- MgCd4O5 (space group I-4): DFT (PBEsol) (remark: doubtful) lattice thermal conductivity along the c axis at 300 K 6.915 W/(m K)
- ZnCd₅Se₂Te₄ (space group P3m1): DFT (PBEsol) (remark: doubtful) lattice thermal conductivity along the c axis at 300 K 3.099 W/(m K)
- Ga₄PAs₃ (space group P3m1): DFT (PBEsol) (remark: doubtful) lattice thermal conductivity along the c axis at 300 K 24.04 W/(m K)
- SnSiS₄ (space group I4̄): DFT (PBEsol) (remark: doubtful) lattice thermal conductivity along the c axis at 300 K 4.431 W/(m K)
- Ga₄Al₂As₅Sb (space group P3m1): DFT (PBEsol) (remark: doubtful) lattice thermal conductivity along the c axis at 300 K 14.58 W/(m K)
- GaAl₄As₃Bi₂ (space group R3m): r2SCAN meta-GGA (remark: doubtful) lattice thermal conductivity along the c axis at 300 K 8.437 W/(m K)
- In5Al2As5P2 (space group R3m): r2SCAN meta-GGA (remark: doubtful) lattice thermal conductivity along the c axis at 300 K 12.21 W/(m K)
- Ga₂AlAs₃ (space group P3m1): DFT (PBEsol) (remark: doubtful: two programs disagree under PBEsol) lattice thermal conductivity along the c axis at 300 K 26.74 W/(m K)
- Cd4SSeTe2 (space group R3m): r2SCAN meta-GGA (remark: doubtful) lattice thermal conductivity along the c axis at 300 K 2.887 W/(m K)
- CdHgZn₂Te₄ (space group P3m1): r2SCAN meta-GGA (remark: doubtful) lattice thermal conductivity along the c axis at 300 K 1.166 W/(m K)
- Cu₂HgO₄ (space group I4₁/amd): r2SCAN meta-GGA (remark: doubtful) lattice thermal conductivity along the c axis at 300 K 0.289 W/(m K)
- Ge3Si (space group P-6m2): r2SCAN meta-GGA (remark: doubtful) lattice thermal conductivity along the c axis at 300 K 32.94 W/(m K)
- MgBe₂Zn₂S₅ (space group R3m): DFT (PBEsol) (remark: doubtful) lattice thermal conductivity along the c axis at 300 K 7.071 W/(m K)
- LiNbO3-type LiTaO₃, +1.5% uniaxial strain along [0001]: r2SCAN meta-GGA (remark: doubtful) lattice thermal conductivity along the c axis at 300 K 8.274 W/(m K); vs experimental value: unstrained LiTaO3 (trigonal, R3c): thermal conductivity 4.4 W/(m K)
- In₄Al₃P₄Sb₃ (space group R3m): DFT (PBEsol) (remark: doubtful) lattice thermal conductivity along the c axis at 300 K 5.233 W/(m K)
- In3Al2P4Bi (space group R3m): DFT (PBEsol) (remark: doubtful) lattice thermal conductivity along the c axis at 300 K 7.571 W/(m K)
- CdI2-type SnSe₂, +0.75% uniaxial strain along [1-100]: r2SCAN+D3(BJ) (remark: doubtful) lattice thermal conductivity along the c axis at 300 K 1.691 W/(m K); vs experimental value: unstrained SnSe2 (P-3m1): thermal conductivity 0.9 W/(m K) (single crystal, along c, 300 K, laser flash)
- LiBeAs (space group P6₃/mmc): DFT (PBEsol) (remark: doubtful) lattice thermal conductivity along the c axis at 300 K 1.553 W/(m K)
- LiBeSb (space group P6₃mc): DFT (PBEsol) (remark: doubtful: two programs disagree under PBEsol) lattice thermal conductivity along the c axis at 300 K 14.83 W/(m K)
- CdZn₂SeTe₂ (space group P3m1): DFT (PBEsol) (remark: doubtful) lattice thermal conductivity along the c axis at 300 K 3.362 W/(m K)
- CdZn₂Se₃ (space group P3m1): DFT (PBEsol) (remark: doubtful) lattice thermal conductivity along the c axis at 300 K 4.305 W/(m K)
- Hg₄SSe₂Te (space group P3m1): DFT (PBEsol) (remark: doubtful) lattice thermal conductivity along the c axis at 300 K 0.499 W/(m K)
- AsSCl (space group P3m1): rev-vdW-DF2 (remark: doubtful) lattice thermal conductivity along the c axis at 300 K 1.242 W/(m K)
- ZrSnO₄ (space group I4̄m2): DFT (PBEsol) (remark: doubtful: two programs disagree under PBEsol) lattice thermal conductivity along the c axis at 300 K 10.03 W/(m K)